Calculated properties

Formula & Symmetry & System & observed & Theory & Result \\
\hline
Co$_{4}$Pt$_{3}$Pd & Pmmm & at 12 GPa & - & DFT (PBEsol) & N(E) within ~0.2 eV of E$_{F}$ 1.070 states/eV per atom; spin polarisation in the vicinity of the Fermi level -59.12 %; largest local magnetic moment (spin contribution) 1.756 μB \\
Fe$_{5}$Pt$_{2}$Ni$_{3}$ & P4/mmm & -0.5% biaxial strain in the (001) plane & - & PET-OMat-S (machine-learned potential) & elastic strain energy 0.522 meV per atom; avg. in-plane stress (+ = tension) -1.383 GPa \\
Ga6AlAs6Sb & Cm & -0.8% biaxial strain in the (001) plane & - & DFT (PBEsol) & cell length a 13.37 Å; length of lattice vector b 4.039 Å; lattice parameter c 12.28 Å; density 5.118 g cm⁻³; mean nearest-neighbor separation 2.466 Å; shortest Ga–X distance (X in the first shell) 2.444 Å \\
SiO2 & Fd-3m & +3.6% uniaxial strain along [001], other dimensions held & unstrained SiO2 (P42/mnm): optical gap = 8.75 eV (single crystal, 290 K, optical absorption threshold) & GLLB-SC & theoretical lowest direct bandgap 9.764 eV \\
rhombohedral CrBr$_{3}$ & - & -0.5% biaxial strain in the (0001) plane & unstrained CrBr3 (BiI3 type, R-3): saturation moment per atom = 0.75 μB (saturation magnetization, easy axis c) & r2SCAN+rVV10 & total magnetic moment per atom 0.75 μ_B/atom \\
MgZnSiO$_{4}$ & C2/m & -2% uniaxial strain along [010] & - & CHGNet 0.3.0 (machine-learned potential) & elastic strain energy 0.263 meV per atom; stress along the uniaxial loading direction (positive for tension) -0.790 GPa \\
W$_{2}$Mo & P-3m1 & -0.75% biaxial strain in the (0001) plane & - & DFT (PBEsol) & mean atomic volume 15.4 Å³ per atom \\
Al$_{2}$Ge$_{4}$O$_{11}$ & P-1 & +0.5% uniaxial strain along [010] & - & HSE06@PBE & theoretical bandgap 4.21 eV \\